Crystal  Space group  System  Functional  Remark  Result  measured
triclinic Al1 As6 Ga5  P1  neutral Al-on-Ga antisite (Al_Ga) (site 3 of 5), 24-atom cell, from the pure elements  WC  doubtful: it includes the strain energy of another functional's geometry  E_f -0.30 eV  -
TiNbAl6  Cmmm  -  PBE  -  calculated band gap 0.00 eV  -
rhombohedral GST124  R3m  free-standing 2D crystal, 1 layer  r2SCAN+rVV10  doubtful  EA 4.15 eV  -
rhombohedral Al3 Cu4  R-3m  -  MACE-MPA-0 (machine-learned potential)  -  formation energy per atom -0.01 eV/atom  -
(0001) hexagonal close-packed elemental silver surface  -  4.7 Å film  r2SCAN  -  density of electronic states g(E) within roughly 0.2 eV on either side of the Fermi level 0.285 states/eV per atom  -
monoclinic Pb2 S3 Sn1  P2_1/m  Cu on the Pb site (Cu_Pb) (site 2 of 2), 1 in 8  PBE  -  substitutional energy 1.25 eV  -
trigonal ordered Hg0.5Zn0.5S  P3m1  neutral Hg vacancy (V_Hg) (site 3 of 3), 36-atom cell, from the pure elements  PET-OMat-S (machine-learned potential)  -  E_f 2.08 eV  -
monoclinic silicon dioxide  Cc  -  PBEsol  -  lattice parameter along the a axis 5.085 angstrom; b lattice parameter 8.733 angstrom; c lattice constant 8.384 angstrom; crystallographic density Dx 2.145 g/cm3; mean NN distance 1.616 angstrom; angle between the a and c axes of the conventional cell 91.53 °  a = 18.49, b = 4.991 Å (single crystal, single-crystal X-ray diffraction, on the paper's own axes), density 2.27 g/cm³ (tridymite (monoclinic))
Al2GaAs3  Imm2  (010) surface, 18.3 Å film  HSE06@PBE  -  calculated Eg (direct) 2.223 eV  -
PtTl2  I4/mcm  -  r2SCAN  -  lattice parameter along the a axis 6.944 angstrom; c lattice constant 5.619 angstrom  a = 6.822, c = 5.563 Å (CuAl2 type)
orthorhombic ZnSb  Pbca  (010) surface, 11.7 Å film  PET-OMat-S+D3(BJ) (machine-learned potential)  -  specific surface energy 0.60 J m⁻²  -
triclinic C4 Ca1 Cd3 O12  P-1  -  PBE  -  atomic volume 12.5 Å3/atom  -
Ca3PCl3  Pm-3m  neutral Cl vacancy, 28-atom cell, from the pure elements  MACE-MPA-0 (machine-learned potential)  -  E_f 4.26 eV  -
tetragonal ordered Al0.5In0.5  P4/mmm  -  LDA  -  (ρλ)_c 5.033 10⁻¹⁶ Ω m²  -
tetragonal As2 Pd2 Sr1  I4/mmm  -  PBE  -  formation energy per atom -0.75 eV/atom  -
(11-20) wurtzite gallium(III) nitride surface  -  4.8 Å film  SevenNet-l3i5 (machine-learned potential)  -  specific surface energy 1.61 J m⁻²  -